Computed values

Calculations on InAlN2 (indium aluminum nitride) [Cm, monoclinic] with SevenNet-0 (machine-learned potential) yield a volume of 13.2 Å³/atom.

With MACE-MPA-0 (machine-learned potential), we obtain for the Ru-Rh-Al compound RuRhAl2 [P4/mmm, tetragonal] a volume of 13.6 Å³/atom.

Calculations on Cs2AgYBr6 (cesium silver yttrium bromide) [I4/mmm, tetragonal] with GGA-PBEsol yield a volume of 34.1 Å³/atom.

Calculations on VNbO4 (vanadium niobium oxide) [Pmma, orthorhombic] with r2SCAN meta-GGA yield a volume of 17.6 Å³/atom.

Calculations on MoSTe [R3m, rhombohedral] with PET-OMAD-S+D3(BJ) (machine-learned potential) yield a volume of 19.2 Å³/atom.

With PBE+U, we obtain for Li2LaV2O7 (lithium lanthanum vanadium oxide) [I4/mmm, tetragonal] a volume of 10.9 Å³/atom.

Calculations on RuCoNiSi6 [Imm2] with GGA-PBE yield a volume of 13.7 Å³/atom.

With MACE-MPA-0 (machine-learned potential), we obtain for Co2PdNi [R-3m] a volume of 12.3 Å³/atom.

Calculations on EuCa2Ge3O9 [P-1, triclinic] with PBE+U yield a volume of 15.4 Å³/atom.

Calculations on Mn5Re2O12 (manganese rhenium oxide) [C2/m, monoclinic] with PBE+U yield a volume of 12.2 Å³/atom.

With PBE+U, we obtain for BaZn2V2O8 (barium zinc vanadium oxide) [P-3m1, trigonal] a volume of 18.2 Å³/atom.

Calculations on TiO2 (titanium oxide) [P3221, trigonal] with PET-OMat-S (machine-learned potential) yield a volume of 20.2 Å³/atom. Experiment gives TiO2 (P42/mnm) a volume of 10.40 Å³/atom (diffraction).